rhombohedral lithium vanadium oxide LiVO₃ in R3̄, #148 by hybrid DFT (HSE06) → theoretical electronic band gap 4.08 eV [experimental value: LiVO3 (C2/c): band gap 3.1 eV (powder, 295 K, diffuse reflectance)]
monoclinic ordered Ga₀.₂₅Al₀.₇₅N in Pm, #6, start: r²SCAN by GW (G0W0 from r²SCAN) → theoretical electronic band gap 5.56 eV [experimental value: Ga0.25Al0.75N (alloy, wurtzite, P63mc): band gap 5.25 eV (film, 300 K, deep-UV photoluminescence)]
cubic NaBaNdWO₆ in F4̄3m, #216 by hybrid DFT (HSE06) (remark: 4f levels left out) → theoretical electronic band gap 3.86 eV
tetragonal cesium gold chloride Cs₄AuCl₃ in P4/mmm, #123 by evGW0 → theoretical electronic band gap 4.51 eV
trigonal barium calcium lanthanum oxide Ba₁₇Ca₉LaO₂₇ in P3m1, #156 by PBE0 → theoretical electronic band gap 0.00 eV
NaScGe₂O₆ pyroxene by DFT (r2SCAN) → theoretical electronic band gap 4.40 eV
Cd2SnGeAs4 in I-4, start: HSE06 by GW (G0W0 from HSE06) → theoretical electronic band gap 0.46 eV
Cd2SiO4 in Fddd by hybrid DFT (HSE06) → theoretical electronic band gap 3.21 eV
orthorhombic strontium vanadium oxide SrV₂O₅ in Pmmn, #59 by hybrid DFT (HSE06) → theoretical electronic band gap 3.23 eV
LaV3O9 in P21/m by hybrid DFT (HSE06) → theoretical electronic band gap 4.20 eV
orthorhombic Rb₂Zn₃GeP₄ in C222, #21, start: r²SCAN by GW (G0W0 from r²SCAN) → theoretical electronic band gap 1.03 eV
Ni2PtGa in P4/mmm by DFT (r2SCAN) → theoretical electronic band gap 0.00 eV